Calculated properties

We ran PBEsol on Au2Mn3PtSb3 (P3m1) (on the lattice of Mn3PtNi2Sb3) and found that its DOS within ~0.2 eV of EF is 0.429 states/eV per atom, its spin polarization near EF is -26.47 % and its largest single-site spin moment (m_max) is 3.841 μ_B.

When MoReSe4 (P-6m2) is calculated with optB88-vdW, the DOS within ~0.2 eV of EF is 0.560 states/eV per atom.

When HfTi3S8 (P-4m2) is calculated with GFN1-xTB (tight binding) (remark: doubtful: the gap is so narrow that the bands may be crossed or inverted), the theoretical band gap Eg is 0.12 eV.

When ordered Cd0.2Zn0.8S (P3m1) (-2% biaxial strain in the (0001) plane) is calculated with SevenNet-l3i5+D3(BJ) (machine-learned potential), the V/N is 20.1 A^3/atom.

When MoO8Ta2V (Cm) (-0.5% biaxial strain in the (001) plane) is calculated with PBE, the unit-cell edge length a is 12.21 Å, the lattice constant b is 3.991 Å, the cell length c is 6.756 Å, the ρ is 6.699 g/cm³, the average distance from each atom to its closest neighbor is 1.925 Å and the shortest Mo–X distance (X in the first shell) is 1.773 Å.

When ordered Hf0.25Ti0.75Si0.5Ge0.5 (Pm) is calculated with PBE, the ΔHf is -0.68 eV per atom.

We ran PET-OMat-S (machine-learned potential) on PbSSe2Sn2 (P-3m1) (-1.2% biaxial strain in the (11-20) plane) and found that its energy relative to the unstrained structure is 2.082 meV atom⁻¹ and its average in-plane stress (tensile positive) is -1.031 GPa.

We ran PBE on Ge2Ir3Ni5Si6 (Pm) (+2% biaxial strain in the (001) plane, other dimensions held) and found that its average distance from each atom to its closest neighbor is 2.369 Å, its shortest Ni–X distance (X in the first shell) is 2.307 Å and its longest center-to-vertex distance in the Ni coordination polyhedron is 3.025 Å.

When TiN (titanium nitride) (+1% biaxial strain in the (110) plane) is calculated with GFN1-xTB (tight binding), the V/N is 9.3 A^3/atom. Measurements on unstrained TiN (Fm-3m) find a volume of 9.49 Å³/atom (diffraction).

We ran PBEsol on RuSi (ruthenium monosilicide) (Fm-3m) (at 4.5 GPa) and found that its theoretical band gap Eg is 0.00 eV. Measurements on RuSi (P213) at ambient pressure find a band gap of 0.31 eV (activated resistivity).

We ran r2SCAN on Ga2InN4Y (P-42m) and found that its effective mass of electrons is 0.19 m_0.

When ordered Sc0.4Ga0.4Al0.2N (R3m) is calculated with LDA, the directionally averaged hole effective mass (harmonic mean) is 0.671 m_0.

We ran PBE on C2HfSi (Cm) (remark: doubtful: the k-points may have missed a band edge, or a crossing of bands) and found that its theoretical band gap Eg is 0.68 eV.

When NaSb (P2_1/c) (+1.5% uniaxial strain along [100]) is calculated with PBE, the V/N is 30.5 A^3/atom. Experiment gives unstrained NaSb (P21/c) a volume of 29.80 Å³/atom (diffraction).

We ran optB88-vdW on Rb2ScAgBr6 (Fm-3m) (+3% biaxial strain in the (111) plane) and found that its theoretical band gap Eg is 2.74 eV.

When wurtzite ZnO (P63mc) (+2.4% uniaxial strain along [0001]) is calculated with PBEsol, the theoretical direct band gap is 0.633 eV. Measurements on unstrained ZnO (P63mc) find a band gap of 3.2 eV (300 K).

We ran PBE+D3(BJ) on ordered W0.25Mo0.75SSe (Pm) (-2% biaxial strain in the (001) plane) (remark: doubtful) and found that its effective mass of electrons is 0.63 m_0.

We ran PBE on Pd3Ni3GeSi2 (P-6) and found that its DOS within ~0.2 eV of EF is 0.247 states/eV per atom.

When ordered Hf0.5Ti0.5Si (Pmc2_1) (-2% uniaxial strain along [010]) is calculated with revTPSS, the DOS within ~0.2 eV of EF is 0.252 states/eV per atom.

We ran r2SCAN on As2Ca2Zn (I4/mmm) (remark: doubtful: it includes the strain energy of another functional's geometry) and found that its ΔHf is -1.00 eV per atom.

When tetrataenite (FeNi) is calculated with vdW-DF-cx, the magnetic moment per atom is 1.58 μB per atom. In experiments on Fe0.5Ni0.5 (alloy, Fm-3m), the saturation moment per atom is 1.69 μB (experimental value quoted from Swartzendruber et al.).

When NaPb3 (P4/mmm) is calculated with LDA (remark: doubtful), the V/N is 26.7 A^3/atom. Experiment gives NaPb3 (Pm-3m) a volume of 29.13 Å³/atom (diffraction).

When PtTa2P3F3 (Cm) is calculated with HSEsol, the theoretical band gap Eg is 0.81 eV.

We ran PET-OMAD-S (machine-learned potential) on N5Nb2TaV2 (R3m) and found that its bulk modulus B is 297 GPa.

When zincblende Sn0.5Ge0.5 is calculated with PBE, the DOS within ~0.2 eV of EF is 0.058 states/eV per atom, the Voigt–Reuss–Hill shear modulus is 29.23 GPa, the Hill Young's modulus EH is 72.26 GPa, the c11 is 73.52 GPa, the c12 is 31.68 GPa and the c44 is 36.57 GPa.

When CdZn2SeTe2 (Cm) (+2.4% biaxial strain in the (010) plane, other dimensions held) is calculated with r2SCAN, the directionally averaged hole effective mass (harmonic mean) is 0.229 m_0, the energy relative to the unstrained structure is 11.59 meV atom⁻¹ and the average in-plane stress (tensile positive) is 2.577 GPa.

We ran PBEsol on MnCr2S4 (manganese thiochromite) (C2/m) and found that its unit-cell edge length a is 12.42 Å, its lattice constant b is 3.407 Å, its cell length c is 5.924 Å, its ρ is 4.328 g/cm³, its average distance from each atom to its closest neighbor is 2.344 Å and its ∠(a, c) of the conventional cell is 118.4 deg.

When GeTa (F-43m) is calculated with PBE, the V/N is 25.0 A^3/atom.

When a 2D form of GeSc2Te4 is calculated with LDA (remark: doubtful), the vacuum work function is 5.29 eV.

When PtAu2CoSi4 (Pm) is calculated with MS2 (remark: doubtful: it includes the strain energy of another functional's geometry), the ΔHf is -0.11 eV per atom.

We ran PBEsol on Al3In3N5P (P3m1) (+0.8% biaxial strain in the (0001) plane) (remark: doubtful) and found that its energy relative to the unstrained structure is 0.704 meV atom⁻¹.

When CoIrNi2Si8 (P4mm) is calculated with PBE, the ΔHf is -0.43 eV per atom.